Formula  Symmetry  System  lab value  Theory  Remark  Result
MnFe3Co3  Fmm2  -  -  MEAM (force field)  -  bulk modulus 194 GPa
trigonal CsPdO6I  No. 149  -  -  r²SCAN  -  elastic constant C33 61.46 GPa; elastic constant C44 12.88 GPa; Poisson's ratio (Hill average) 0.309; longitudinal speed of sound in a polycrystal 4.269 km/s; transverse speed of sound in a polycrystal 2.245 km/s; elastic Debye temperature 287.6 K
tetragonal Sc4RuCo  No. 97  P = 4 GPa  -  LDA  -  density of states within about 0.2 eV of the Fermi level 1.019 states/eV per atom
Ti2MoGe6  C222  -  -  AM05  -  density of states within about 0.2 eV of the Fermi level 0.336 states/eV per atom
orthorhombic Cu2GeS3  No. 44  P = 10 GPa  Cu2GeS3 (Cc) at ambient pressure: band gap = 1.65 eV (powder, 295 K, quantum-efficiency edge)  HSE06  -  calculated band gap 0.84 eV
tetragonal Rb2AgNbO4  No. 121  -  -  SevenNet-0+D3(BJ) (machine-learned potential)  -  formation energy -1.77 eV per atom
Ir3Sn4  C2/m  -  -  PET-OMAD-S (machine-learned potential)  -  volume 19.8 Å³ per atom
monoclinic Rb3KZn2Pb2  No. 6  -  -  WC  doubtful: the gap is so narrow that the bands may be inverted  hole mass (harmonic mean over directions) 0.965 m_e
trigonal Ge2As2Te5  No. 164  -  -  SOGGA11  -  calculated smallest direct gap 0.331 eV
vacancy-ordered double perovskite Rb2SeBr6  -  [111] axis strained uniaxially by +1.2%  -  TASK  doubtful  mean electron effective mass 0.58 electron masses
MoRu5Si4  P4/mmm  -  -  PBEsol  -  elastic constant C44 91.21 GPa; Poisson's ratio (Hill average) 0.312; longitudinal speed of sound in a polycrystal 6.920 km/s; transverse speed of sound in a polycrystal 3.617 km/s; elastic Debye temperature 516.4 K
orthorhombic Mg2Cd3SSe4  No. 44  -  -  PET-MAD-S 1.6+D3(BJ) (machine-learned potential)  -  formation energy -1.06 eV per atom